Calculations on Sn2O3 in R-3 (-1.2% biaxial strain in the (0001) plane) with r2SCAN+rVV10 yield an elastic strain energy of 3.069 meV/atom and a mean in-plane stress σ_∥ (positive = tensile) of -2.466 GPa.

Calculations on LaHTeS in Pm with r2SCAN yield an electron band mass of 1.68 mₑ.

Calculations on low quartz (silicon dioxide) (under uniaxial strain of +1.5% in the [0001] direction) with GAM yield a calculated E_gap of 5.73 eV. As measured, unstrained SiO2 (quartz, P3121) has a band gap of 9.0 eV (approximate).

With PBEsol, we obtain for LiLu2NbO6 in R3 a Voigt–Reuss–Hill shear modulus of 53.92 GPa, a Young's modulus E in the Hill approximation of 129.5 GPa, a stiffness matrix element C11 of 209.2 GPa, a stiffness matrix element C12 of 88.22 GPa and a stiffness matrix element C13 of 23.69 GPa.

Calculations on TaPdS2 in P-6m2 (constrained to the VPdS2 lattice) with r2SCAN yield a density of states within about 0.2 eV of the Fermi energy of 0.417 states/eV per atom, a mean magnitude of the group velocity on the Fermi surface of 4.217 10⁵ m/s, an orientationally averaged unscreened plasma frequency of 3.699 eV, an intraband plasma frequency ω_p (E ∥ ab) of 3.899 eV, an ω_p ∥ c of 3.264 eV and a direction-averaged resistivity scaling figure of merit (ρ_0λ) of 17.41 10⁻¹⁶ Ω m².

With PBEsol, we obtain for Mg2LaHgP3 in P63/mmc (+2.4% uniaxial strain along [11-20], other dimensions held) a calculated E_gap of 0.00 eV.

With HSE06, we obtain for Ga3Al2N4P in Cm (+2% (010) biaxial strain) a calculated minimum vertical band gap of 0.925 eV, an elastic strain energy of 11.17 meV/atom and a mean in-plane stress σ_∥ (positive = tensile) of 7.065 GPa.

With r2SCAN, we obtain for MgCd5S6 in Cm (-3.6% biaxial strain in (010), no Poisson relaxation) a ⟨d_NN⟩ of 2.443 Å, a minimum distance from Cd to its nearest neighbors of 2.479 Å and a first-shell Cd bond distance (max.) of 2.493 Å.

Calculations on NaAlTe2 in I-42d with MS2 (remark: doubtful: it includes the strain energy of another functional's geometry) yield a formation energy per atom of -0.74 eV per atom.

Calculations on FeAs2O in Pmc21 with rVV10 yield a maximum local spin moment of 2.879 Bohr magnetons.

Calculations on Ba2PtCuSb2 in P-6m2 with mBEEF yield a formation energy per atom of -0.98 eV per atom.

Calculations on Ag2In2Se3S in Pm (+2% uniaxial deformation along [010], cell otherwise fixed) with PBEsol yield a density of states within about 0.2 eV of the Fermi energy of 0.056 states/eV per atom, an elastic strain energy of 2.610 meV/atom and a σ (uniaxial, tension positive) of 1.571 GPa.

Calculations on Nb3Au2 in I4/mmm (+2.4% (001) biaxial strain) with HSE06 yield a density of states within about 0.2 eV of the Fermi energy of 0.514 states/eV per atom, an elastic strain energy of 18.41 meV/atom and a mean in-plane stress σ_∥ (positive = tensile) of 6.805 GPa.

Calculations on CaTiO3 (calcium titanium oxide) in R-3 with r2SCAN+D3(BJ)-ATM yield a cell volume per atom of 12.0 Å³ per atom. When CaTiO3 (Pnma) is measured, the volume is 11.18 Å³/atom (diffraction).

With HSEsol, we obtain for 1T-hafnium diselenide in P-3m1 a calculated E_gap of 1.09 eV. Measurements on HfSe2 (P-3m1) find a band gap of 1.13 eV (n-type).

With r2SCAN, we obtain for SrP in Immm (remark: without LO-TO splitting) a highest optical phonon frequency at Γ of 430 cm^-1.

Calculations on Ti2Au4Ni2B in I4/mmm with r2SCAN+rVV10 yield a cell volume per atom of 14.6 Å³ per atom.

With mBJ, we obtain for Mg3ZnS3Se in P3m1 a calculated minimum vertical band gap of 3.709 eV.

With HSE06, we obtain for LaAuZn2Si in Imm2 a density of states within about 0.2 eV of the Fermi energy of 0.301 states/eV per atom.

With WC, we obtain for Mg2ScSn in P4/mmm (+2.4% (001) biaxial strain) a cell volume per atom of 22.3 Å³ per atom.

With MACE-MPA-0 (machine-learned potential), we obtain for tetragonal perovskite SRO in I4/mcm (under uniaxial strain of -1% in the [001] direction) an elastic strain energy of 0.456 meV/atom and a σ (uniaxial, tension positive) of -1.215 GPa.

With optB88-vdW, we obtain for La4Hg3Ga in R-3m a cell volume per atom of 28.7 Å³ per atom.

With LDA, we obtain for Hf3S5Se in Cm a calculated E_gap of 0.78 eV. In the lab, Hf3S5Se (alloy, P-3m1) shows a band gap of 1.73 eV (300 K, optical absorption edge).

With SCAN+rVV10, we obtain for SnGe3Te4 in Pm-3m (remark: doubtful: the cell and its end members may not have kept one structure) a ΔH_mix relative to SnTe (Fm-3m) and GeTe (Fm-3m) of 23.33 meV/atom.